Bi3SbS4F4 in Pm
functional: DFT (LDA)
mean atomic volume: 17.8 A^3/atom

InSc4YN6 in Pm
functional: PET-MAD-S 1.6 (machine-learned potential)
mean atomic volume: 12.1 A^3/atom

Zr3CuN in Pmmm
functional: DFT-HSE06
mean atomic volume: 17.3 A^3/atom

BiCdS2Br in C2/m
functional: DFT-r2SCAN
mean atomic volume: 25.4 A^3/atom
experiment: volume = 24.94 Å³/atom (293 K, diffraction)

HgCu2SiSeTe3 in Cm, -2.4% uniaxial strain along [100]
functional: AM05
mean atomic volume: 26.6 A^3/atom

Hg2Cd4S3Se3 in Cm
functional: DFT-r2SCAN
mean atomic volume: 27.3 A^3/atom

TaNbRu4Co2 in I4/mmm
functional: DFT-PBEsol
mean atomic volume: 13.4 A^3/atom

SrLaAu2P2 in P-3m1
functional: WC
mean atomic volume: 22.4 A^3/atom

SrNa2SiO4 in I-42m
functional: DFT-r2SCAN
mean atomic volume: 13.1 A^3/atom

Cd2CaSb2 in P-3m1, at 6 GPa
functional: PET-OMAD-S (machine-learned potential)
mean atomic volume: 25.0 A^3/atom
experiment: Cd2CaSb2 (P-3m1) at ambient pressure: volume = 28.44 Å³/atom (diffraction)

PdRuTi4 in P4/mmm, -2% biaxial strain in the (001) plane
functional: DFT-HSE06
mean atomic volume: 15.1 A^3/atom

WHfS2Te2 in P-6m2
functional: rVV10
mean atomic volume: 24.3 A^3/atom